{"formula": "SrAg2Si2", "sg": "I4/mmm", "xc": "linear response in PBEsol", "electron-phonon coupling constant": 0.23}
{"formula": "Li2PdSi", "sg": "F-43m", "xc": "linear response in PBEsol", "electron-phonon coupling constant": 0.43}
{"formula": "Li2GeSi", "sg": "P4/mmm", "xc": "linear response in PBEsol", "electron-phonon coupling constant": 0.61}
{"formula": "AgPd3O3", "sg": "Pmm2", "xc": "linear response in PBEsol", "electron-phonon coupling constant": 0.30}
{"formula": "Ta2Be", "sg": "I4/mcm", "xc": "linear response in PBEsol", "electron-phonon coupling constant": 0.59}
{"formula": "ZrTi2O", "sg": "Cmmm", "xc": "linear response in PBEsol", "electron-phonon coupling constant": 0.34}
{"formula": "TaVOs", "sg": "P3m1", "xc": "linear response in PBEsol", "electron-phonon coupling constant": 0.25}
{"formula": "CuTe2 (copper ditelluride)", "sg": "Pa-3", "xc": "linear response in PBEsol", "electron-phonon coupling constant": 0.54, "measured": "electron–phonon coupling constant 0.5 (by McMillan's formula, from Tc and the Debye temperature)"}
{"formula": "Zr2TcAg", "sg": "P4/mmm", "xc": "linear response in PBEsol", "electron-phonon coupling constant": 0.63}
{"formula": "ZrBeZn", "sg": "P63mc", "xc": "linear response in PBEsol", "electron-phonon coupling constant": 0.25}
{"formula": "Ra3BaPt2", "sg": "P3m1", "xc": "linear response in PBEsol", "electron-phonon coupling constant": 0.14}
{"formula": "CaTaN2", "sg": "R-3m", "xc": "linear response in PBEsol", "electron-phonon coupling constant": 0.88}
{"formula": "BaRu2P2", "sg": "I4/mmm", "xc": "linear response in r2SCAN", "electron-phonon coupling constant": 0.22}
{"formula": "Sc3Al3Ge2Si", "sg": "P-62m", "xc": "linear response in PBEsol", "electron-phonon coupling constant": 0.36}
{"formula": "half-Heusler MgCuSb", "xc": "linear response in PBEsol", "electron-phonon coupling constant": 0.13}
{"formula": "In3SbTe2", "sg": "Immm", "xc": "linear response in PBEsol", "electron-phonon coupling constant": 0.40}
{"formula": "HfZr2N3", "sg": "P-3m1", "xc": "linear response in PBEsol", "electron-phonon coupling constant": 0.68}
{"formula": "ZrBeGe", "sg": "P63/mmc", "xc": "linear response in PBEsol", "electron-phonon coupling constant": 0.09}
{"formula": "Nb2Be2Al", "sg": "Fdd2", "xc": "linear response in PBEsol", "electron-phonon coupling constant": 0.42}
{"formula": "Lu2NiPd", "sg": "P4/mmm", "xc": "linear response in PBEsol", "electron-phonon coupling constant": 0.28}
{"formula": "Sc2Ti2NbC2N3", "sg": "R-3m", "xc": "linear response in PBEsol", "electron-phonon coupling constant": 0.47}
{"formula": "NaCaAg2Te4", "sg": "I4mm", "xc": "linear response in PBEsol", "electron-phonon coupling constant": 0.36}
{"formula": "Ti4ON3", "sg": "R-3m", "xc": "linear response in r2SCAN", "electron-phonon coupling constant": 0.95}
{"formula": "Tl3Sb", "sg": "R-3c", "xc": "linear response in PBEsol", "electron-phonon coupling constant": 0.95}
{"formula": "TaV2Os", "sg": "F-43m", "xc": "linear response in PBEsol", "electron-phonon coupling constant": 0.20}
{"formula": "Pt5SnP", "sg": "P4/mmm", "xc": "linear response in PBEsol", "electron-phonon coupling constant": 0.46}
{"formula": "rock-salt scandium bismuthide", "xc": "linear response in PBEsol", "electron-phonon coupling constant": 0.12}
{"formula": "LiTaRu2", "sg": "Fm-3m", "xc": "linear response in PBEsol", "electron-phonon coupling constant": 0.52}
{"formula": "MgRhBi", "sg": "F-43m", "xc": "linear response in PBEsol", "electron-phonon coupling constant": 0.52}
{"formula": "TaHgPbBi", "sg": "P4/nmm", "xc": "linear response in PBEsol", "electron-phonon coupling constant": 0.99}
{"formula": "ScGeH", "sg": "Cmcm", "xc": "linear response in PBEsol", "electron-phonon coupling constant": 0.38}
{"formula": "MoTc2Al", "sg": "Fm-3m", "xc": "linear response in PBEsol", "electron-phonon coupling constant": 0.49}